In experiments on PdHg (P4/mmm), the volume is 16.95 Å³/atom (diffraction). r²SCAN+rVV10 gives potarite (PdHg) (space group P4/mmm) a volume of 17.2 Å³/atom.
r²SCAN predicts that GePdSe (space group No. 198) has a volume of 18.7 Å³/atom.
r²SCAN predicts that Zr2SeS2 (space group C2/m) has a volume of 21.5 Å³/atom.
r²SCAN+rVV10 gives BiCaNa (space group No. 194) a volume of 29.4 Å³/atom.
r²SCAN gives B$_2$BeMgO$_5$ (space group No. 14) a volume of 9.2 Å³/atom.
In experiments on Br5CsSn2 (I4/mcm), the volume is 34.36 Å³/atom (diffraction). r²SCAN+rVV10 predicts that Br$_5$CsSn$_2$ (space group No. 140) has a volume of 33.8 Å³/atom.
r²SCAN gives NbO2F (space group Cc) a volume of 14.8 Å³/atom.
In the lab, SnWO4 (Pnna) shows a volume of 13.65 Å³/atom (diffraction). HSE06 predicts that tin tungstate (space group No. 15) has a volume of 15.5 Å³/atom.